Si$_2$GeO$_6$ in C222, no. 21 by LDA -> calculated bandgap 4.37 eV
NaMgSb in P4/nmm, on the lattice of NaMgBi by HSE06 -> calculated bandgap 1.67 eV
α-Ga$_2$O$_3$ in R$\bar{3}$c, no. 167, +1.5% isotropic strain within the (0001) plane by optB88-vdW -> calculated bandgap 2.43 eV [lab value: unstrained Ga2O3 (α, corundum, R-3c): band gap = 5.1 eV]
Mg$_3$Cd$_3$SSe$_5$ in P3m1, no. 156 by HSEsol -> calculated bandgap 1.93 eV
CdPO$_3$ in R3, no. 146, uniaxially strained by +1.2% along [0001] by LDA -> calculated bandgap 1.26 eV
TaZrSiN in R3m, no. 160 by r2SCAN -> calculated bandgap 0.00 eV
orthorhombic SiSe$_2$, +0.75% isotropic strain within the (001) plane by HSE06@PBE -> calculated bandgap 2.65 eV [lab value: unstrained SiSe2 (phase not stated): band gap = 2.4 eV]
cubic perovskite SnPbO$_3$ in Pm$\bar{3}$m, no. 221 by PBE0 -> calculated bandgap 3.31 eV [lab value: SnPbO3 (Fd-3m): band gap = 2.8 eV (powder, UV-vis diffuse reflectance)]
SnCd$_3$Te$_4$ in Imma, no. 74 by PBE -> calculated bandgap 0.00 eV
anatase TiO2 in I41/amd, -0.5% uniaxial strain along [110] by PBE -> calculated bandgap 2.11 eV [lab value: unstrained TiO2 (anatase, I41/amd): band gap = 3.2 eV]
LiPF$_6$ in R$\bar{3}$, no. 148, (0001) biaxial strain, ε$_∥$ = +3%, ε$_⊥$ = 0 by HSE06@PBE -> calculated bandgap 9.87 eV
Al$_2$GaInN$_4$ in I$\bar{4}$, no. 82 by GW (G0W0@PBE) -> calculated bandgap 3.28 eV
Cs2O in R-3m, +3% uniaxial strain along [1-100], other dimensions held by HSE06@PBE -> calculated bandgap 1.74 eV [lab value: Cs2O (R-3m): band gap = 2.0 eV (n-type)]
AgNaO in P4/mmm, no. 123 by WC -> calculated bandgap 0.00 eV
MgZnO2 in P3m1, P3m1 order with 33% unlike pairs by r2SCAN0 -> calculated bandgap 4.40 eV [lab value: MgZnO2 (alloy, P63mc): band gap = 4.5 eV (film)]
AlSc$_5$N$_6$ in C2/m, no. 12, -1% isotropic strain within the (001) plane by PBE -> calculated bandgap 0.18 eV
CuBr, sheet, on the lattice of CuI by HSE06 -> calculated bandgap 3.18 eV
vacancy-ordered double perovskite PtCs$_2$Cl$_6$ in Fm$\bar{3}$m, no. 225 by optB88-vdW -> calculated bandgap 1.73 eV [lab value: optical gap = 2.16 eV (powder)]
Nb$_4$NaO$_5$F in P4/mmm, no. 123, +2% isotropic strain within the (001) plane by PBEsol -> calculated bandgap 0.00 eV
CoFe$_7$ in Im$\bar{3}$m, no. 229, (001) biaxial strain, ε$_∥$ = +2%, ε$_⊥$ = 0 by r2SCAN -> calculated bandgap 0.00 eV
PbTiBa$_2$O$_6$ in Amm2, no. 38 by r2SCAN -> calculated bandgap 1.02 eV
CoCd$_2$MgO$_4$ in P3m1, no. 156 by r2SCAN (remark: not the ground state) -> calculated bandgap 0.00 eV
VSeTe, 2D sheet, fixed MoSeTe cell by HSEsol -> calculated bandgap 0.51 eV
gamma-Si$_3$N$_4$ in Fd$\bar{3}$m, no. 227 by PBE+D3 -> calculated bandgap 3.33 eV [lab value: band gap = 4.85 eV (powder, soft X-ray emission and absorption)]